DFT results

r2SCAN+D4 run on LiAg2PSe4 (I-42m) finished: lowest photon energy hν with α ≥ 10 μm⁻¹ = 2.059 eV, reflectance (589 nm) = 27.99 %, optical constant n at 589 nm = 3.148, k at 589 nm = 0.530, optical constant n at 193 nm = 1.922, k at 193 nm = 1.125
HSE12s+SOC run on AgMg2O6I (R3), point defect Cu(Ag), 1 out of 4 finished: computed width of the largest electronic gap close to EF = 2.051 eV, computed HOMO-LUMO gap = 1.752 eV
DFT-PBEsol run on Zn7Mg5Ge6O24 (P1) finished: volume = 13.4 Å^3/atom
BEEF-vdW run on AlIn4P3Sb2(100) (I-4m2), t_film = 4.3 Å finished: ionisation energy = 4.93 eV
v2-sregTM run on BiPd2Ca2(100) (P4/mbm), t_film = 11.6 Å finished: computed band gap = 0.00 eV
vdW-DF run on LaTaN2O (Pbcm) finished: hole effective mass mh* harmonically averaged over directions = 2.725 m_e
HSEsol run on BaInP, (100) film, about 8 Å thick (on the ordered crystal's own axes), with Ca for the outermost Ba finished: vacuum work function = 4.03 eV
DFT-PBEsol run on Ga2IrLa5(100) (Pbam), t_film = 19.8 Å finished: vacuum work function = 2.59 eV
DFT-r2SCAN run on MgNa4Ge2Se6 (C2), point defect K(Na) (site 4 of 4), 1 out of 8 finished: unit-cell parameter a = 7.838 Å, cell length b = 12.10 Å, lattice parameter c = 7.104 Å, average distance from the impurity site to the 6 nearest atoms = 3.192 Å, lattice volume change on a per-atom basis = 2.570 %
MACE-MPA-0 (machine-learned potential) run on Zn7CdO8 (Pmm2), neutral point defect Vac(Zn) (site 4 of 4), 32-site supercell, all Δμ = 0 relative to the elemental phases finished: E_f = 4.77 eV
DFT (LDA) run on HfSeTe (Pm), ultrathin sheet, thickness of 2 layers finished: electronic DOS in a window of about ±0.2 eV centered on the Fermi energy = 0.129 states/eV per atom
rMS-RPBEl run on NbTa3Hf3C7 (P1), neutral point defect Vac(Hf) (site 3 of 3), 28-site supercell, all Δμ = 0 relative to the elemental phases (remark: doubtful: it includes the strain energy of another functional's geometry) finished: E_f = 6.40 eV
DFT-PBEsol run on Sn2Ba2Sb3 (P-1), neutral point defect Sn(Sb) (site 2 of 3), 28 atoms/cell finished: mean radial displacement of the defect's first coordination shell (positive outward) = -0.096 Å, max. displacement of host atoms = 0.156 Å
HISS run on α-titanium(10-11), t_film = 15.4 Å finished: vacuum work function = 3.68 eV; vs measured: Ti (P63/mmc): work function 4.14 eV (contact potential)
DFT-r2SCAN run on Zr4HfInN4 (Cm) finished: average distance from Hf to its 3 nearest neighbors = 2.216 Å, average distance from Zr to its 3 nearest neighbors = 2.305 Å
DFT-r2SCAN run on Ni5Pt4Ir (P4/mmm) finished: formation energy per atom = -0.09 eV atom⁻¹
BEEF-vdW run on ZrHf4N4 (I4/m) finished: electronic DOS in a window of about ±0.4 eV centered on the Fermi energy = 0.385 states/eV per atom
DFT-r2SCAN run on AgRhMg6 (I4/mmm) finished: electronic DOS in a window of about ±0.2 eV centered on the Fermi energy = 0.323 states/eV per atom
DFT-r2SCAN run on Ti3SiGe2 (P63/mmc), Mn substituting for Ti (next to 6 Ge), 1 in 18 finished: electronic DOS in a window of about ±0.4 eV centered on the Fermi energy = 0.367 states/eV per atom, spin polarization near the Fermi level = 5.48 %, net μ_spin per cell = 3.066 μB, largest local magnetic moment (spin contribution) = 3.303 μB
DFT-r2SCAN run on ScAlO3 (P21/m) finished: volume = 11.8 Å^3/atom; vs measured: ScAlO3 (Pnma): volume 9.30 Å³/atom (293 K, diffraction)
MACE-MPA-0 (machine-learned potential) run on AlGa4La5(101) (P4/mmm), t_film = 10.9 Å finished: specific surface energy = 0.97 J m⁻²
r2SCAN+SOC run on TaMoS2Se2, N substituting for S (next to 2 Mo and 1 Ta) in a sheet, 1 in 12 finished: electronic DOS in a window of about ±0.4 eV centered on the Fermi energy = 0.453 states/eV per atom
SevenNet-0 (machine-learned potential) run on Ru4WTi3(11-20) (R-3m), t_film = 4.3 Å finished: specific surface energy = 1.31 J m⁻²
DFT-PBEsol run on Sc3NiZn2 (C2/m), Fe substituting for Ni, 1 in 4 finished: energy of substitution = 0.69 eV